## ScTaC$_{2}$ [No. 166], (11-20) facet, 4.8 Å film
PBE results
vacuum work function: 3.93 eV

## Al$_{4}$AsP$_{3}$O$_{16}$ [No. 82]
PBEsol results
mean atomic volume: 15.9 Å3/atom

## palladium [No. 225], (001) facet, 11.7 Å film
revPBE results
D(E) averaged from about 0.2 eV below to about 0.2 eV above E$_{F}$: 2.171 states/eV per atom

## WC-type NbN [P-6m2], (11-20) surface, 5.9 Å film
RPBE results
remark: doubtful: it includes the strain energy of another functional's geometry
surface energy: 2.59 J/m2

## AgAl [No. 141], (001) facet, 12.5 Å film
r2SCAN results
vacuum work function: 4.59 eV

## TaTiB$_{4}$ [No. 191], neutral B vacancy defect (Vac$_{\mathrm{B}}$), 24-atom cell
PBE results
D(E) averaged from about 0.4 eV below to about 0.4 eV above E$_{F}$: 0.166 states/eV per atom

## hafnium dioxide [No. 137], (100) facet, 9.0 Å film
PBE results
valence band maximum below the vacuum level: 5.03 eV

## Sr$_{2}$ZrSnO$_{6}$ [No. 123]
MACE-MPA-0 (machine-learned potential) results
polycrystalline shear modulus in the Voigt-Reuss-Hill approximation: 83.60 GPa
VRH Young's modulus: 210.4 GPa
elastic stiffness coefficient c$_{11}$: 255.6 GPa
elastic stiffness coefficient c$_{12}$: 110.9 GPa
elastic stiffness coefficient c$_{13}$: 72.97 GPa
elastic stiffness coefficient c$_{33}$: 280.5 GPa

## YCI [C2/m], sheet, 2 layers
LDA results
energy of cleavage: 0.13 J/m2

## In$_{2}$Ga$_{3}$AlAs$_{5}$P [No. 1]
PET-MAD-S 1.6+D3(BJ) (machine-learned potential) results
mean atomic volume: 23.8 Å3/atom

## Al3Ga3As4Bi2 [Cm], neutral As interstitial, 48-atom cell, from the pure elements
r2SCAN results
remark: doubtful
E$_{f}$: 2.46 eV

## GaAl3O6 [R3], neutral Ga vacancy, 40-atom cell, from the pure elements
PBE+D4 results
remark: doubtful: it includes the strain energy of another functional's geometry
E$_{f}$: 8.81 eV

## GeSiO$_{4}$ [No. 31], (100) facet, 5.6 Å film
PBEsol results
electron affinity: 5.15 eV

## Zn$_{2}$SSe [No. 156], (11-20) facet, 7.9 Å film
PBE results
surface energy: 0.29 J/m2

## W$_{4}$S$_{5}$Te$_{3}$ [No. 8]
PBE+D3(BJ) results
formation energy from the elements: -0.60 eV atom⁻¹

## Sc$_{2}$TaNbO$_{8}$ [No. 1]
PBEsol results
formation energy from the elements: -3.23 eV atom⁻¹

## In$_{4}$Se$_{3}$S [No. 160]
PBE0 results
remark: doubtful: it includes the strain energy of another functional's geometry
mixing enthalpy with respect to R3m InSe and R3m InS: 5.563 meV atom⁻¹

## Zn2AsBr [P2]
SevenNet-l3i5 (machine-learned potential) results
mean atomic volume: 24.9 Å3/atom

## Ni$_{2}$TlS$_{2}$ [No. 139], (101) facet, 10.7 Å film
LDA results
vacuum work function: 4.97 eV

## Sc$_{2}$Pt$_{3}$Si$_{2}$ [No. 55], (010) facet, 4.3 Å film
PBEsol results
vacuum work function: 3.85 eV

## AlBN$_{2}$ [No. 8]
LDA results
calculated widest gap in the density of states around E$_{F}$: 2.851 eV
calculated HOMO-LUMO energy gap ΔE$_{HL}$: 2.851 eV

## Mo$_{3}$WS$_{8}$ [No. 44], neutral W-on-Mo antisite defect (W$_{\mathrm{Mo}}$) (site 1 of 2), 24-atom cell
rVV10 results
calculated widest gap in the density of states around E$_{F}$: 0.839 eV
calculated HOMO-LUMO energy gap ΔE$_{HL}$: 0.839 eV

## Zn$_{2}$Te$_{3}$O$_{8}$ [No. 15]
PBEsol results
mean atomic volume: 14.5 Å3/atom
measured: volume 14.82 Å³/atom (diffraction)

## HfTa$_{2}$W$_{3}$C$_{6}$ [No. 6]
PET-OMat-S (machine-learned potential) results
bulk modulus: 313 GPa

## AlB2-type manganese diboride, Ni at the Mn position (Ni$_{\mathrm{Mn}}$), 1 in 8
PBE results
a: 3.001 Å
unit-cell parameter c: 2.949 Å
average distance from the dopant site to its 12 nearest neighbors: 2.273 Å
volume change per atom: 0.004 %

## Hg$_{4}$ZnTe$_{5}$ [No. 1]
PBEsol results
a: 4.534 Å
lattice parameter b: 7.865 Å
unit-cell parameter c: 10.18 Å
mass per unit volume: 7.540 g/cm3
mean nearest-neighbour distance: 2.745 Å
average distance from Hg to its 4 nearest neighbors: 2.816 Å

## 4H-tin(IV) sulfide
HSE06@PBE results
calculated direct band gap: 2.210 eV
measured: SnS2 (P-3m1): smallest direct gap 2.88 eV (optical measurement)

## BaTeO3 [P21/m], (001) surface, 20.3 Å film
PBEsol results
valence band maximum below the vacuum level: 5.11 eV

## Pb$_{4}$SnSe$_{5}$ [No. 166], (010) facet, 8.6 Å film
PBE results
remark: doubtful: it includes the strain energy of another functional's geometry
surface energy: 0.24 J/m2

## rubidium hexafluorobismuthate [No. 148], neutral interstitial F (F$_{\mathrm{i}}$), under +2% of biaxial strain in the (0001) plane, 24-atom cell
PBEsol results
total spin magnetic moment of the cell: 1 μ_B
max. atomic spin moment m$_{s}$: 0.450 μ_B

## Li$_{2}$GeSe$_{3}$ [No. 9]
AM05 results
electron effective mass: 0.39 m_e

## VNbO4 [I41md], (110) surface, 7.0 Å film
PBEsol results
remark: doubtful
vacuum work function: 5.27 eV